First-principles data

B11 AgTi (space group P4/nmm), -0.8% uniaxial strain along [110]
functional: HSE
calculated band gap: 0.00 eV

TiKCs<sub>2</sub>F<sub>6</sub> (space group Fm-3m), -1.5% biaxial strain in the (111) plane
functional: r²SCAN
calculated band gap: 0.00 eV

Sr<sub>2</sub>GeS<sub>3</sub> (space group C2/c)
functional: GW (G0W0@HSE06)
calculated band gap: 3.46 eV

BSb (space group P4<sub>2</sub>/mnm), +1.2% shear strain between [110] and [001]
functional: SOGGA11-X
calculated band gap: 2.79 eV

AlB<sub>2</sub> (space group P6/mmm), +1% uniaxial strain along [1-100]
functional: r²SCAN
calculated band gap: 0.00 eV

Al<sub>3</sub>GaP<sub>3</sub>As (space group Pm)
functional: PBEsol+D3
calculated band gap: 1.24 eV

TiPt2Se3Te3 (space group P31m)
functional: DFT-LDA
remark: doubtful: the gap is so narrow that the bands may be crossed or inverted
calculated band gap: 0.07 eV

Mg3Sc2O6 (space group R3m)
functional: evGW@r2SCAN
calculated band gap: 6.16 eV

vacancy-ordered double perovskite Cs<sub>2</sub>TeBr<sub>6</sub>, +0.75% uniaxial strain along [001]
functional: r2SCAN0
calculated band gap: 3.59 eV
experiment: unstrained Cs2TeBr6 (Fm-3m): optical gap = 1.9 eV (powder, absorption edge)

wurtzite-derived Mg<sub>2</sub>PN<sub>3</sub>, +2.4% uniaxial strain along [010], other dimensions held
functional: AM05
calculated band gap: 3.54 eV
experiment: unstrained Mg2PN3 (Cmc21): band gap = 5.3 eV (powder, N K-edge X-ray emission and absorption spectroscopy)

Al<sub>3</sub>InSe<sub>2</sub>Te<sub>4</sub> (space group Imm2), on the lattice of InSb3Se2Te4
functional: HSE
calculated band gap: 0.00 eV

MnNbSe3 (space group P21/m)
functional: HSE
calculated band gap: 0.00 eV

LiLuO2 (space group I41/amd), +0.75% biaxial strain in the (110) plane
functional: r2SCANh
calculated band gap: 5.47 eV

ReCaF<sub>6</sub> (space group R-3m)
functional: DD-RSH-CAM
calculated band gap: 7.60 eV

Ge2SnSiO8 (space group Pmmm), -2% uniaxial strain along [001]
functional: GW (G0W0@PBEsol)
calculated band gap: 3.96 eV

Pd<sub>2</sub>CoTi<sub>2</sub>Si<sub>4</sub> (space group P-3m1)
functional: GGA-PBEsol
calculated band gap: 0.00 eV

WMo2O8 (space group P-3m1), +1% biaxial strain in the (001) plane
functional: DFT-LDA
calculated band gap: 0.00 eV

C14H16Cl2N2O6 (space group P-1)
functional: B1WC
calculated band gap: 2.55 eV

Ag<sub>2</sub>GeS<sub>3</sub> (space group Cmc2<sub>1</sub>), -1.2% uniaxial strain along [010]
functional: LC-ωPBE
calculated band gap: 6.91 eV
experiment: unstrained Ag2GeS3 (Cmc21): band gap = 1.98 eV (optical absorption edge)

PbCo<sub>2</sub>Fe (space group Fm-3m), on the lattice of FeCo2Ga
functional: HSE
calculated band gap: 0.00 eV

Sc4NiIn3 (space group P4/mmm), no spin
functional: r²SCAN
calculated band gap: 0.00 eV

Y<sub>2</sub>Na<sub>2</sub>SbCl<sub>5</sub> (space group I4/mmm), at 1 GPa
functional: N12
calculated band gap: 0.16 eV

C2Cl4N3P (space group Cmcm), +1% biaxial strain in the (001) plane
functional: M06-2X
calculated band gap: 7.59 eV

VSe5 (space group Cmcm), spins alternating (001) planes
functional: rev-vdW-DF2
calculated band gap: 0.00 eV

hemusite (MoSnCu<sub>6</sub>S<sub>8</sub>), at 4 GPa
functional: HSE
calculated band gap: 1.70 eV

In<sub>2</sub>Pb<sub>3</sub>O<sub>5</sub>Se (space group P4/mmm), on the lattice of Ba3In2O5Se
functional: HSE
calculated band gap: 0.72 eV

PtHf<sub>2</sub>ZrS<sub>8</sub> (space group P3m1)
functional: RS-DDH
calculated band gap: 1.24 eV

TiHfPb<sub>2</sub>O<sub>6</sub> (space group P4/mmm)
functional: DD-RSH-CAM
calculated band gap: 3.41 eV

Au<sub>2</sub>Ca<sub>2</sub>AsSb (space group P3m1), +3% biaxial strain in the (0001) plane
functional: N12-SX
calculated band gap: 0.00 eV

CoAu<sub>2</sub>Nb (space group P4/mmm), on the lattice of NbIr2Co
functional: SCAN+rVV10
calculated band gap: 0.00 eV

WO<sub>3</sub> (space group P6<sub>3</sub>22)
functional: HSE
calculated band gap: 2.40 eV
experiment: WO3 (phase not stated): band gap = 2.6 eV (direct)

simple cubic As
functional: HSEsol
calculated band gap: 0.00 eV
experiment: As (Cmce): band gap = 0.29 eV (quoted from a scanning tunnelling study)